Q: What does r2SCAN+rVV10 give for Li$_2$O$_4$TlV (I$\bar{4}$2m)?
A: The volume is 13.0 Å3/atom.

Q: What does r2SCAN meta-GGA give for F$_4$ScTl (I4/mcm)?
A: The volume is 16.7 Å3/atom.

Task: estimate the r2SCAN+rVV10 result for CsCuSe$_2$TeZr (Cmcm).
Answer: volume 29.1 Å3/atom

Q: What does r2SCAN meta-GGA give for BaPa2TiN5 (Immm)?
A: The volume is 14.7 Å3/atom.

Q: What does r2SCAN meta-GGA give for Co2NiB3 (Cmcm)?
A: The volume is 7.7 Å3/atom.

Q: What does r2SCAN+U+rVV10 give for CsF$_4$V (P4/mmm)?
A: The volume is 16.6 Å3/atom.

Task: estimate the r2SCAN+rVV10 result for Rb2CuSb (Cmcm).
Answer: volume 35.2 Å3/atom

Task: estimate the r2SCAN+rVV10 result for Hf$_4$Sb$_2$Sn$_2$Zr (Cmcm).
Answer: volume 21.5 Å3/atom

Task: estimate the r2SCAN meta-GGA result for BeCoFeV (R$\bar{3}$m).
Answer: volume 10.0 Å3/atom

Q: What does r2SCAN+rVV10 give for LiAgF3 (Cc)?
A: The volume is 12.0 Å3/atom.

Q: What does r2SCAN+rVV10 give for CaEu$_2$O$_6$W (R$\bar{3}$)?
A: The volume is 13.5 Å3/atom.

Task: estimate the DFT (PBE) result for LiCo5 (C2/m).
Answer: volume 11.0 Å3/atom

Task: estimate the r2SCAN+rVV10 result for GaNa$_3$P$_2$ (Ibam).
Answer: volume 22.2 Å3/atom

Q: What does r2SCAN meta-GGA give for Ga$_2$Mn$_2$O$_{11}$Sr$_4$ (Cmmm)?
A: The volume is 11.9 Å3/atom.

Task: estimate the r2SCAN meta-GGA result for CsBePO4 (Pnma).
Answer: volume 14.2 Å3/atom
Experiment gives CsBePO4 (Pnma) a volume of 14.15 Å³/atom (diffraction).

Q: What does r2SCAN meta-GGA give for AsPaSb (P4/nmm)?
A: The volume is 24.9 Å3/atom.

Q: What does r2SCAN meta-GGA give for LiGaO2 (Fd-3m)?
A: The volume is 8.8 Å3/atom.
As measured, LiGaO2 (Pna21) has a volume of 10.75 Å³/atom (diffraction).

Q: What does DFT (PBE) give for Ca$_2$HgPd (Fm$\bar{3}$m)?
A: The volume is 24.7 Å3/atom.

Q: What does r2SCAN meta-GGA give for low-temperature monoclinic BaBiO3 (P21/c)?
A: The volume is 16.6 Å3/atom.
Experiment gives BaBiO3 (P21/c) a volume of 16.36 Å³/atom (diffraction).

Q: What does r2SCAN+rVV10 give for BCuMg$_2$Se$_4$ (Pc)?
A: The volume is 21.1 Å3/atom.

Task: estimate the r2SCAN+U+rVV10 result for Ag$_2$Cl$_6$LiTi (C2/m).
Answer: volume 22.0 Å3/atom

Q: What does r2SCAN+rVV10 give for As$_2$Be$_2$O$_7$ (Pm)?
A: The volume is 10.1 Å3/atom.

Q: What does r2SCAN meta-GGA give for Al$_4$Fe$_2$GaZn (Pnnm)?
A: The volume is 15.4 Å3/atom.

Task: estimate the r2SCAN meta-GGA result for MgS$_2$Sc (P$\bar{3}$m1).
Answer: volume 17.9 Å3/atom

Task: estimate the r2SCAN meta-GGA result for Ba3Pd8Ge8 (C2) (no spin).
Answer: volume 19.7 Å3/atom

Task: estimate the r2SCAN+rVV10 result for Cs$_2$CuNaSe$_6$ (C2).
Answer: volume 30.8 Å3/atom

Task: estimate the r2SCAN meta-GGA result for rhabdophane-type yttrium orthophosphate.
Answer: volume 14.2 Å3/atom
Measurements on YPO4 (I41/amd) find a volume of 11.87 Å³/atom (diffraction).

Task: estimate the DFT (PBE) result for Cs$_2$I$_6$Sr (P4/mnc).
Answer: volume 62.8 Å3/atom

Task: estimate the DFT (PBE) result for Al$_2$Co$_3$Sc (P$\bar{3}$m1).
Answer: volume 12.7 Å3/atom

Q: What does r2SCAN meta-GGA give for LuMnCo4 (Cmmm)?
A: The volume is 14.1 Å3/atom.

Q: What does HSEsol give for Cs2PdBr2Cl3 (P4/mmm)?
A: The volume is 34.2 Å3/atom.

Task: estimate the DFT (PBE) result for neodymium mononitride (P6$_3$mc).
Answer: volume 20.2 Å3/atom
As measured, NdN (Fm-3m) has a volume of 16.58 Å³/atom (diffraction).